Simulation summary

Al2K2Se3Te [No. 5], at the lattice parameters of Ag2Al2Se3Te by HSE06 -> calculated energy gap 2.86 eV
thallium cobalt trichloride [No. 194] by PBEsol -> calculated energy gap 0.00 eV
chalcopyrite CuGaSe2 [I-42d], -0.5% biaxial strain in the (100) plane by HISS -> calculated energy gap 1.98 eV [measured: unstrained CuGaSe2 (chalcopyrite, I-42d): band gap = 1.7 eV (298 K)]
CGeSi2 [No. 42], ε_[001] = -1.6%, uniaxial by SCAN+rVV10 -> calculated energy gap 0.00 eV
TaZnGaSi (tantalum zinc gallium silicide) [No. 119] by rMS-RPBEl -> calculated energy gap 0.00 eV
Sr3Ca5Ru2N8 (strontium calcium ruthenium nitride) [No. 1] by HSE06 -> calculated energy gap 1.04 eV
Zn2AuCu intermetallic [No. 123], at the lattice parameters of Pt2AuCu by HSE06 -> calculated energy gap 0.00 eV
TaWMoSi6 (tantalum tungsten molybdenum silicide) [No. 42] by r2SCAN -> calculated energy gap 0.00 eV
Ag2I4Se [No. 87] by r2SCANh -> calculated energy gap 2.28 eV
Al2In2N3P [No. 156] by LDA -> calculated energy gap 0.00 eV
AlGa3N3Sb [No. 8] by HSE06 (remark: doubtful) -> calculated energy gap 0.28 eV
Cd3Zn2Te5 (cadmium zinc telluride) [No. 160], ε_[11-20] = +3%, uniaxial by HSEsol -> calculated energy gap 1.51 eV [measured: Zn0.40Cd0.60Te (alloy, F-43m): band gap = 1.84 eV (film, 4.5 K, exciton photoluminescence plus binding energy)]
TaNi6Sn [P4/mmm], -1% biaxial strain in the (110) plane by LDA -> calculated energy gap 0.00 eV
Ti4Co7Ni intermetallic [No. 10], P = 20 GPa by HSE03 -> calculated energy gap 0.00 eV
Ge2Ru5Si3 [No. 123] by PBEsol -> calculated energy gap 0.00 eV
LiRhO2 [Fd-3m] by DD-r2SCANH -> calculated energy gap 3.32 eV